{"formula": "In5GaP6 (indium gallium phosphide)", "sg": "Pm", "xc": "DFT (LDA)", "calculated band-gap energy [eV]": 0.62}
{"formula": "Ga3AlO6", "sg": "R3", "case": "neutral Ga vacancy (site 1 of 3), 40-atom cell", "xc": "DFT-PBE", "mean radial displacement of the defect's first coordination shell (positive outward) [angstrom]": 0.174, "max. displacement of host atoms [angstrom]": 0.346}
{"formula": "rock-salt indium nitride", "xc": "DFT-PBE", "atomic volume [Å3/atom]": 13.1, "expt.": "InN (P63mc): volume 15.39 Å³/atom (diffraction)"}
{"formula": "SiGe", "sg": "P-3m1", "case": "As substituting for Ge (site 2 of 3), 1 in 24", "xc": "AM05", "remark": "doubtful: the moment doesn't fit the electron count, so bands are partly filled on this k-mesh", "net spin magnetization integrated over the cell [Bohr magnetons]": 0.547, "maximum site-projected spin moment [Bohr magnetons]": 0.048}